Simulation summary

In experiments on BaCrF6 (R-3m), the volume is 13.83 Å³/atom (diffraction). With r2SCAN meta-GGA, we obtain for BaCrF<sub>6</sub> (space group #225) (up-up-down magnetic order) a volume of 21.5 Å³/atom.
With r2SCAN meta-GGA, we obtain for Hg4ZnSe4Te (space group Imm2) (-2% biaxial strain in the (001) plane) an energy relative to the unstrained cell of 3.377 meV/atom and a mean in-plane stress, positive in tension of -0.906 GPa.
With GLLB-SC, we obtain for CsCl-type barium sulphide (under 6 GPa pressure) (remark: doubtful) a hole mass (harmonic mean over directions) of 0.511 m_e.
Calculations on TiSTe (space group #39) with r²SCAN+rVV10 yield a density of states within about 0.2 eV of the Fermi level of 0.422 states/eV per atom.
Calculations on NaBa<sub>2</sub>O<sub>6</sub>At (space group #225) (uniaxial strain ∥ [001]: -1.2%) with r2SCAN meta-GGA yield an energy relative to the unstrained cell of 1.090 meV/atom and a uniaxial stress, positive in tension of -1.711 GPa.
Calculations on Ta<sub>2</sub>VSiC<sub>4</sub> (space group #156) with r2SCAN meta-GGA yield an elastic constant C33 of 356.3 GPa, an elastic constant C44 of 67.09 GPa, a Poisson's ratio (Hill average) of 0.315, a longitudinal speed of sound in a polycrystal of 6.418 km/s, a transverse speed of sound in a polycrystal of 3.336 km/s and an elastic Debye temperature of 480.2 K.
Measurements on unstrained CaCuO2 (P4/mmm) find a band gap of 1.5 eV. With PBEsol+DMFT, we obtain for CaCuO<sub>2</sub> (space group #65) (uniaxial strain ∥ [001]: +1.5%) a computed band gap of 1.18 eV.
Calculations on selenium(IV) oxide (space group #26) (ε<sub>biax</sub> = -0.75% in the (100) plane) with r²SCAN+D4 yield a median energy of the optical transitions of 7.502 eV.
With SevenNet-0 (machine-learned potential), we obtain for Cr<sub>2</sub>ZnC (space group #166) an elastic constant C44 of 51.68 GPa, a Poisson's ratio (Hill average) of 0.351, a longitudinal speed of sound in a polycrystal of 5.881 km/s, a transverse speed of sound in a polycrystal of 2.816 km/s and an elastic Debye temperature of 414.4 K.
Calculations on Co<sub>2</sub>NiCuAl<sub>4</sub> (space group #25) with HSE06 hybrid DFT (remark: without LO-TO splitting) yield a highest zone-center phonon frequency of 376 cm-1.
With PET-OMat-S+D3(BJ) (machine-learned potential), we obtain for BiN<sub>2</sub>F<sub>5</sub> (space group #71) (ε<sub>biax</sub> = -1.5% in the (100) plane) a volume of 18.2 Å³/atom.
Calculations on Sr<sub>2</sub>Al<sub>3</sub>GaSe<sub>8</sub> (space group #6) with rSCAN (remark: doubtful: it includes the strain energy of another functional's geometry) yield a formation energy of -1.42 eV/atom.
Calculations on PdFeCl<sub>4</sub> (space group #82) (moments alternating up-down-up-down) with HSE06 hybrid DFT (remark: doubtful) yield an energy relative to the parallel start of -4.346 meV per Fe atom.
With HSE06 hybrid DFT, we obtain for beta-tellurium trioxide (uniaxial strain ∥ [0001]: -2.4%) a mean transverse strain of 1.086 %.
Calculations on SrPbMgH6 (space group P3m1) (+1.2% shear strain between [0001] and [1-100]) with DFT (PBEsol) yield a median energy of the optical transitions of 4.008 eV, an energy relative to the unstrained cell of 0.166 meV/atom and a shear stress of 0.383 GPa.
With AM05, we obtain for Ni<sub>3</sub>Se (space group #63) (remark: doubtful: it includes the strain energy of another functional's geometry) a formation energy of -0.03 eV/atom.
Calculations on Au5In4Bi (space group P3m1) with PET-OMAD-S (machine-learned potential) yield a lowest optical phonon at the zone centre (negative if imaginary) of 20.60 cm⁻¹.
Calculations on In<sub>3</sub>Ga<sub>2</sub>As<sub>2</sub>Sb<sub>3</sub> (space group #5) (lattice fixed to that of In<sub>3</sub>Ga<sub>2</sub>P<sub>2</sub>Sb<sub>3</sub>) with GW (G0W0 from HSE06) yield a computed band gap of 0.93 eV.
Calculations on BaLaCuS<sub>3</sub> (space group #63) with HSE06 hybrid DFT yield a computed band gap of 2.30 eV.
With MACE-MPA-0 (machine-learned potential), we obtain for HfZr<sub>2</sub>VN<sub>4</sub> (space group #5) a shear modulus (Hill average) of 119.7 GPa, a Young's modulus (Hill average) of 308.0 GPa, a Poisson's ratio (Hill average) of 0.287, a longitudinal speed of sound in a polycrystal of 6.864 km/s, a transverse speed of sound in a polycrystal of 3.750 km/s and an elastic Debye temperature of 553.0 K.
With MS-PBEl, we obtain for RuCo2Ni2Si10 (space group R3m) (remark: doubtful: it includes the strain energy of another functional's geometry) a formation energy of -0.33 eV/atom.
Calculations on SrCaIrPtSn<sub>4</sub> (space group #38) (ε<sub>biax</sub> = -1% in the (001) plane) with HISS yield a density of states within about 0.2 eV of the Fermi level of 0.280 states/eV per atom, an energy relative to the unstrained cell of 3.026 meV/atom and a mean in-plane stress, positive in tension of -2.171 GPa.
Calculations on LaRuC<sub>2</sub> (space group #76) with DFT (PBEsol) yield a volume of 14.6 Å³/atom.
Calculations on EuHg (space group Pm-3m) (started as CsCl type) with PBEsol+D3(BJ)+U yield a computed band gap of 0.00 eV.
With HSEsol, we obtain for pyrite-type GeN2 (space group Pa-3) (+1% biaxial strain in the (001) plane) a computed band gap of 3.57 eV.
With r2SCAN meta-GGA, we obtain for Nb<sub>2</sub>Ru<sub>5</sub>Ir (space group #47) a volume of 14.6 Å³/atom.
Calculations on Pb3SSeTe (space group P3m1) with DFT (PBEsol) (remark: without LO-TO splitting) yield a highest zone-center phonon frequency of 189 cm-1.
With r2SCAN meta-GGA, we obtain for Cr2FeGaN (space group P4/mmm) (+2.4% biaxial strain in the (001) plane) a net magnetic moment of 1.63 μB/atom.
In the lab, unstrained BN (P63/mmc) shows a volume of 9.04 Å³/atom (diffraction). With r²SCAN+rVV10, we obtain for h-boron nitride (uniaxial strain ∥ [1-100]: +1%) a volume of 8.9 Å³/atom.
With DFT (PBEsol), we obtain for Si3C2Ge (space group Cm) (+1.5% biaxial strain in the (001) plane, other dimensions held) a density of states within about 0.4 eV of the Fermi level of 0.139 states/eV per atom, an energy relative to the unstrained cell of 5.769 meV/atom and a mean in-plane stress, positive in tension of 4.817 GPa.
With DFT (PBEsol), we obtain for Zr<sub>6</sub>CBi (space group #148) (lattice fixed to that of Zr<sub>6</sub>CSb) a bulk modulus of 117 GPa.
With SCAN, we obtain for RaP<sub>2</sub>O<sub>6</sub> (space group #162) (remark: doubtful) a hole mass (harmonic mean over directions) of 2.615 m_e.